Simulation summary

orthorhombic barium iodide
functional: vdW-DF2
a: 9.181 Å
unit-cell edge length b: 5.492 Å
cell parameter along the c axis: 11.030 Å
observed: a = 8.922, b = 5.304, c = 10.695 Å (diffraction, on the paper's own axes)

tungsten
functional: PET-MAD, Reuss's bound at 300 K, on a structure that the potential relaxed and DFT didn't
bulk elastic modulus: 232 GPa
observed: bulk modulus = 310 GPa (bcc, 298 K)

defect stannite HgIn₂Te₄
functional: AM05
elastic tensor component C33: 32.5 GPa
elastic tensor component C44: 16.3 GPa
elastic tensor component C66: 23.2 GPa
observed: C33 = 44.7 GPa (defect stannite, single crystal, ultrasonic pulse superposition), C44 = 21.4 GPa (defect stannite, single crystal, 77 K, ultrasonic), C66 = 24.1 GPa (defect stannite, single crystal, 77 K, ultrasonic)

hcp cobalt [P6₃/mmc, #194]
functional: rev-vdW-DF2
site-resolved spin magnetic moment of Co: 1.64 μB
observed: ordered moment = 1.71 μB (powder, for Co)

PdCrO₂ delafossite
functional: PBE0
a: 2.937 Å
cell parameter along the c axis: 17.961 Å
observed: a = 2.923, c = 18.093 Å (delafossite, 300 K, hexagonal setting, synchrotron X-ray powder diffraction)

scandium fluoride [Pm3̄m, #221], using the r²SCAN-relaxed structure
functional: GGA-PBEsol
remark: on the structure from r²SCAN
optical dielectric constant: 2.25

InPS4 [I-4], on the r2SCAN structure
functional: G₀W₀@r2SCAN, plus r2SCAN's shift by spin-orbit coupling
calculated minimum direct energy gap: 4.13 eV
observed: band gap = 3.44 eV

cubic Sc2O3 [Ia-3]
functional: LDA
bulk elastic modulus: 194 GPa
observed: bulk modulus = 198 GPa (single crystal, equation of state)

diopside (calcium magnesium metasilicate) [C2/c, #15]
functional: vdW-DF-cx
mean atomic volume: 11 Å3/atom
observed: volume = 10.98 Å³/atom (diffraction)

cristobalite-type boron phosphate, using the r²SCAN-relaxed structure
functional: QSGW with the vertex
calculated minimum direct energy gap: 12.03 eV

NbI5 [P-1]
functional: GGA-PBEsol
formation energy per atom: -0.4 eV per atom
observed: NbI5 (phase not stated): formation enthalpy = -268.6 kJ/mol (298 K)

FeB-type YPt
functional: rev-vdW-DF2
formation energy per atom: -1.3 eV per atom
observed: formation enthalpy = -208 kJ/mol, or -1.078 eV/atom (powder, direct synthesis calorimetry at 1473 K)

LiBa₄Ga₅Se₁₂ [P4̄2₁c, #114]
functional: r2SCAN+D3
a: 13.612 Å
cell parameter along the c axis: 6.522 Å
observed: a = 13.591, c = 6.515 Å (93 K, diffraction)

rock-salt silver chloride
functional: r2SCAN+rVV10
mean atomic volume: 21 Å3/atom
observed: volume = 21.33 Å³/atom (diffraction)

TlInP2Se6 [P-1]
functional: HSE
remark: it relaxed far from the starting structure
a: 6.535 Å
unit-cell edge length b: 8.241 Å
cell parameter along the c axis: 12.310 Å
lattice angle α: 104.00 degrees
β angle: 93.72 degrees
lattice angle γ: 107.99 degrees

nickel subsulfide [R32, #155]
functional: revTPSS
mean atomic volume: 13 Å3/atom
observed: volume = 13.50 Å³/atom (diffraction)